We ran MS2 on La3Tl (Pm-3m) (+2.4% biaxial strain parallel to (001)) and found that its density of states within about 0.2 eV of the Fermi level is 1.347 states/eV per atom and its mean Fermi velocity is 2.728 10⁵ m/s.

In experiments on unstrained PtFe (CuAuI type, P4/mmm), the ordered moment is 2.8 μB (for Fe, 300 K, atomically ordered). When PtFe (P4/mmm) (on the lattice of NiFe) is calculated with GGA-PBEsol, the density of states within about 0.2 eV of the Fermi level is 1.331 states/eV per atom, the mean Fermi velocity is 3.436 10⁵ m/s, the spin polarisation near the Fermi level is 9.68 % and the largest spin moment on one atom is 2.013 μB.

When Sr2FeNbO6 (P4/mmm) is calculated with GGA-PBE, the density of states within about 0.2 eV of the Fermi level is 0.271 states/eV per atom and the largest spin moment on one atom is 3.258 μB.

We ran r²SCAN on NbMo (R-3m) and found that its density of states within about 0.2 eV of the Fermi level is 0.829 states/eV per atom, its mean Fermi velocity is 6.115 10⁵ m/s and its energy relative to the Cmm2 structure is 338.1 meV/atom.

When RuNi3Ge3Si (Pm) (+1.2% biaxial strain parallel to (001)) is calculated with GGA-PBEsol, the density of states within about 0.2 eV of the Fermi level is 0.298 states/eV per atom, the energy relative to the unstrained cell is 3.094 meV/atom and the mean in-plane stress, positive in tension is 3.220 GPa.

When WN (P63/mmc) is calculated with GGA-PBE, the density of states within about 0.2 eV of the Fermi level is 0.391 states/eV per atom and the mean Fermi velocity is 8.124 10⁵ m/s.

When Pt3CoGeSi3 (Pm) (-1.5% biaxial strain parallel to (001)) is calculated with rev-vdW-DF2, the density of states within about 0.2 eV of the Fermi level is 0.292 states/eV per atom.

We ran DFT-LDA on SnSSe (P-6m2) and found that its density of states within about 0.2 eV of the Fermi level is 0.425 states/eV per atom.

We ran r²SCAN on LaIrGe (I4_1md) (at the lattice parameters of LaAlGe) and found that its density of states within about 0.2 eV of the Fermi level is 0.528 states/eV per atom, its shear modulus (Hill average) is 24.07 GPa, its Young's modulus (Hill average) is 66.63 GPa, its elastic constant C11 is 133.0 GPa, its elastic constant C12 is 54.87 GPa and its elastic constant C13 is 86.28 GPa.

We ran DFT-LDA on Pb2GeSn (P3m1) (pressure: 2 GPa) and found that its density of states within about 0.2 eV of the Fermi level is 0.354 states/eV per atom.

We ran SCAN on TaWS4 (P-6m2) and found that its density of states within about 0.2 eV of the Fermi level is 0.377 states/eV per atom.

When SrAl2SnO6 (P4/mmm) is calculated with GGA-PBE, the density of states within about 0.2 eV of the Fermi level is 0.222 states/eV per atom.

When TiIrCo2 (P4/mmm) is calculated with MS2, the density of states within about 0.2 eV of the Fermi level is 0.774 states/eV per atom and the mean Fermi velocity is 3.438 10⁵ m/s.

We ran GGA-PBEsol on Sn5C3Ge2 (P3m1) and found that its density of states within about 0.2 eV of the Fermi level is 0.251 states/eV per atom.

When NbGeSb (P4/nmm) (+3% uniaxial deformation along [110]) is calculated with r²SCAN+rVV10, the density of states within about 0.2 eV of the Fermi level is 0.250 states/eV per atom.

When NiZn (P4/mmm) (at the lattice parameters of PdZn) is calculated with GGA-PBE, the density of states within about 0.2 eV of the Fermi level is 0.365 states/eV per atom, the mean Fermi velocity is 6.676 10⁵ m/s and the largest spin moment on one atom is 0.000 μB.

In the lab, unstrained LaMnSi2 (Cmcm) shows an ordered moment of 2.07 μB (for Mn, 2 K, neutron powder diffraction). When LaMnSi2 (Cmcm) (-2% biaxial strain parallel to (100)) is calculated with AM05, the density of states within about 0.2 eV of the Fermi level is 0.495 states/eV per atom, the spin polarisation near the Fermi level is -25.98 % and the largest spin moment on one atom is 1.811 μB.

When GeSb2Te4 (R-3m) (-1.2% biaxial strain parallel to (0001)) is calculated with r²SCAN (remark: doubtful), the density of states within about 0.2 eV of the Fermi level is 0.310 states/eV per atom.

When MgCd (Pm-3m) is calculated with r²SCAN, the density of states within about 0.2 eV of the Fermi level is 0.313 states/eV per atom.

When TaN (P-62m) (under biaxial strain of -3% in the (0001) plane, other dimensions fixed) is calculated with revTPSS, the density of states within about 0.2 eV of the Fermi level is 0.087 states/eV per atom, the energy relative to the unstrained cell is 52.56 meV/atom and the mean in-plane stress, positive in tension is -26.15 GPa.

We ran WC on SrTl (Pm-3m) (at the lattice parameters of SrCd) and found that its density of states within about 0.2 eV of the Fermi level is 0.595 states/eV per atom and its mean Fermi velocity is 7.554 10⁵ m/s.

When Fe4Co3Pd (Im-3m) (+1.5% uniaxial deformation along [111]) is calculated with DFT-LDA, the density of states within about 0.2 eV of the Fermi level is 1.205 states/eV per atom, the spin polarisation near the Fermi level is -75.16 %, the largest spin moment on one atom is 2.630 μB, the energy relative to the unstrained cell is 2.408 meV/atom and the uniaxial stress, positive in tension is 4.798 GPa.

When Hf4CN3 (Pm-3m) is calculated with r²SCAN, the density of states within about 0.2 eV of the Fermi level is 0.257 states/eV per atom.

We ran GGA-PBEsol on TiWN2 (R-3m) and found that its density of states within about 0.2 eV of the Fermi level is 0.541 states/eV per atom.

When HfWCN (P4/mmm) is calculated with r²SCAN, the density of states within about 0.2 eV of the Fermi level is 0.391 states/eV per atom and the mean Fermi velocity is 7.329 10⁵ m/s.

Experiment gives ZrC (Fm-3m) a shear modulus of 162 GPa, a Young's modulus of 380 GPa (face-centred cubic, 293 K), a C11 of 472 GPa (cubic, single crystal, 298 K), a C12 of 100 GPa (roughly, at room temperature, from phonon dispersion curves) and a C44 of 159.3 GPa (rock salt, single crystal). When rock-salt ZrC is calculated with r²SCAN+rVV10, the density of states within about 0.2 eV of the Fermi level is 0.134 states/eV per atom, the shear modulus (Hill average) is 174.8 GPa, the Young's modulus (Hill average) is 419.8 GPa, the elastic constant C11 is 486.2 GPa, the elastic constant C12 is 107.8 GPa and the elastic constant C44 is 165.8 GPa.

We ran GGA-PBEsol on TiWSi4 (Amm2) (+1% uniaxial deformation along [100]) and found that its density of states within about 0.2 eV of the Fermi level is 0.523 states/eV per atom, its energy relative to the unstrained cell is 0.675 meV/atom and its uniaxial stress, positive in tension is 1.645 GPa.

We ran r²SCAN on tetragonal BaFe2As2 (I4/mmm) (remark: doubtful) and found that its density of states within about 0.2 eV of the Fermi level is 0.610 states/eV per atom.

We ran PW91 on SiC (P-6m2) and found that its density of states within about 0.2 eV of the Fermi level is 0.284 states/eV per atom and its mean Fermi velocity is 10.77 10⁵ m/s.

When Pt3NiGeSi3 (Pm) (at 7.5 GPa) is calculated with GGA-PBEsol, the density of states within about 0.2 eV of the Fermi level is 0.265 states/eV per atom.

When CuScPCl (R3m) is calculated with vdW-DF (remark: doubtful), the density of states within about 0.2 eV of the Fermi level is 0.918 states/eV per atom.

We ran DFT-LDA on Ti4MoN5 (C2/m) (-3% biaxial strain in the (001) plane) and found that its density of states within about 0.2 eV of the Fermi level is 0.359 states/eV per atom.